CHGNet 0.3.0 (machine-learned potential) gives Rh a longitudinal speed of sound in a polycrystal of 5.008 km/s, a transverse speed of sound in a polycrystal of 2.158 km/s and an elastic Debye temperature of 299.5 K. In experiments on it, the longitudinal speed of sound is 6190 m/s, or 6.19 km/s, the transverse speed of sound is 3.64 km/s (polycrystal) and the Debye temperature is 480 K (compiled low-temperature limit).

MACE-MPA-0+D3(BJ) (machine-learned potential) predicts that GaSb (on the lattice of InSb) has a longitudinal speed of sound in a polycrystal of 3.140 km/s, a transverse speed of sound in a polycrystal of 2.122 km/s and an elastic Debye temperature of 211.3 K. When unstrained GaSb (zincblende, F-43m) is measured, the Debye temperature is 269 K (calorimetric, low-temperature limit).

MACE-MPA-0 (machine-learned potential) predicts that ZnCd3Se4 (space group P-43m) has a longitudinal speed of sound in a polycrystal of 3.476 km/s, a transverse speed of sound in a polycrystal of 1.698 km/s and an elastic Debye temperature of 186.0 K.

r2SCAN meta-GGA predicts that Al has a longitudinal speed of sound in a polycrystal of 7.398 km/s, a transverse speed of sound in a polycrystal of 4.032 km/s and an elastic Debye temperature of 532.9 K. In the lab, it shows a longitudinal speed of sound of 6420 m/s (298 K, rolled), a transverse speed of sound of 3.13 km/s (at 5 MHz) and a Debye temperature of 428 K (fcc).

DFT-LDA predicts that Cu (remark: doubtful) has a longitudinal speed of sound in a polycrystal of 5.431 km/s, a transverse speed of sound in a polycrystal of 2.593 km/s and an elastic Debye temperature of 391.8 K. Experiment gives it a longitudinal speed of sound of 5010 m/s (298 K, rolled), a transverse speed of sound of 2.27 km/s (approximate) and a Debye temperature of 315 K (fcc, mean value).

PET-OMAD-S+D3(BJ) (machine-learned potential) gives Cs2HgS (space group Fm-3m) a longitudinal speed of sound in a polycrystal of 2.415 km/s, a transverse speed of sound in a polycrystal of 1.289 km/s and an elastic Debye temperature of 134.1 K.

SevenNet-0 (machine-learned potential) predicts that Rh3Th (space group Pm-3m) has a longitudinal speed of sound in a polycrystal of 4.169 km/s, a transverse speed of sound in a polycrystal of 1.767 km/s and an elastic Debye temperature of 228.0 K.

PET-OMat-S (machine-learned potential) predicts that cubic FeBaO3 has a longitudinal speed of sound in a polycrystal of 5.989 km/s, a transverse speed of sound in a polycrystal of 3.523 km/s and an elastic Debye temperature of 493.6 K.

EAM (force field) predicts that Au has a longitudinal speed of sound in a polycrystal of 3.254 km/s, a transverse speed of sound in a polycrystal of 1.196 km/s and an elastic Debye temperature of 157.2 K. Experimentally, Au (Fm-3m) has a longitudinal speed of sound of 3.24 km/s (approximate), a transverse speed of sound of 1220 m/s and a Debye temperature of 164 K (calorimetric, low temperature).

MACE-MPA-0 (machine-learned potential) gives Mn3Pt (space group Pm-3m) (on the lattice of PtNi3) a longitudinal speed of sound in a polycrystal of 5.138 km/s, a transverse speed of sound in a polycrystal of 3.081 km/s and an elastic Debye temperature of 440.6 K.

MACE-MPA-0 (machine-learned potential) predicts that Cd8Ca3 (space group Im-3m) has a longitudinal speed of sound in a polycrystal of 3.172 km/s, a transverse speed of sound in a polycrystal of 1.639 km/s and an elastic Debye temperature of 183.7 K.

PET-OMat-S (machine-learned potential) predicts that L12 Ga3Sc has a longitudinal speed of sound in a polycrystal of 4.447 km/s, a transverse speed of sound in a polycrystal of 2.411 km/s and an elastic Debye temperature of 308.3 K.

DFT (PBE) gives ordered LaSb0.25As0.75 (space group Pm-3m) (remark: doubtful) a longitudinal speed of sound in a polycrystal of 4.295 km/s, a transverse speed of sound in a polycrystal of 2.477 km/s and an elastic Debye temperature of 260.4 K.

SevenNet-0 (machine-learned potential) gives Mo a longitudinal speed of sound in a polycrystal of 5.219 km/s, a transverse speed of sound in a polycrystal of 1.262 km/s and an elastic Debye temperature of 170.7 K. Measurements on it find a longitudinal speed of sound of 6475 m/s (293 K), a transverse speed of sound of 3.4 km/s (293 K) and a Debye temperature of 380 K (approximate value).

PET-MAD-S 1.6+D3(BJ) (machine-learned potential) gives SnCs2F6 (space group Fm-3m) a longitudinal speed of sound in a polycrystal of 3.155 km/s, a transverse speed of sound in a polycrystal of 2.059 km/s and an elastic Debye temperature of 244.2 K.

PET-OMat-S (machine-learned potential) gives Cu3Ni (space group Pm-3m) a longitudinal speed of sound in a polycrystal of 5.110 km/s, a transverse speed of sound in a polycrystal of 2.550 km/s and an elastic Debye temperature of 377.6 K.

SevenNet-l3i5 (machine-learned potential) predicts that BaTaO3 (space group Pm-3m) has a longitudinal speed of sound in a polycrystal of 5.763 km/s, a transverse speed of sound in a polycrystal of 3.001 km/s and an elastic Debye temperature of 413.9 K.

DFT (PBEsol) gives BaB6 (space group Pm-3m) a longitudinal speed of sound in a polycrystal of 8.680 km/s, a transverse speed of sound in a polycrystal of 5.534 km/s and an elastic Debye temperature of 815.3 K. Experimentally, it has a Debye temperature of 824 K.

PET-OMat-S (machine-learned potential) predicts that VC (space group Fm-3m) (on the lattice of TiC) has a longitudinal speed of sound in a polycrystal of 8.347 km/s, a transverse speed of sound in a polycrystal of 5.159 km/s and an elastic Debye temperature of 781.2 K.

MACE-MPA-0 (machine-learned potential) gives Nb2BiKO6 (space group Fm-3m) a longitudinal speed of sound in a polycrystal of 6.107 km/s, a transverse speed of sound in a polycrystal of 3.136 km/s and an elastic Debye temperature of 438.2 K.

GFN1-xTB (tight binding) gives Nb a longitudinal speed of sound in a polycrystal of 4.265 km/s, a transverse speed of sound in a polycrystal of 2.110 km/s and an elastic Debye temperature of 263.8 K. Experimentally, it has a longitudinal speed of sound of 5068 m/s (293 K), a transverse speed of sound of 2.11 km/s (ultrasonic) and a Debye temperature of 275 K (low-temperature value).

MACE-MPA-0 (machine-learned potential) gives Y2Mg3P4 (space group P-43m) a longitudinal speed of sound in a polycrystal of 5.550 km/s, a transverse speed of sound in a polycrystal of 2.405 km/s and an elastic Debye temperature of 271.6 K.

MACE-MPA-0 (machine-learned potential) gives Sr2HfSiO6 (space group Fm-3m) a longitudinal speed of sound in a polycrystal of 7.104 km/s, a transverse speed of sound in a polycrystal of 4.127 km/s and an elastic Debye temperature of 598.7 K.

PET-OMat-S (machine-learned potential) gives Cr3Si-type Nb3Si a longitudinal speed of sound in a polycrystal of 5.757 km/s, a transverse speed of sound in a polycrystal of 2.771 km/s and an elastic Debye temperature of 361.8 K. When it is measured, the Debye temperature is 310 K (A15).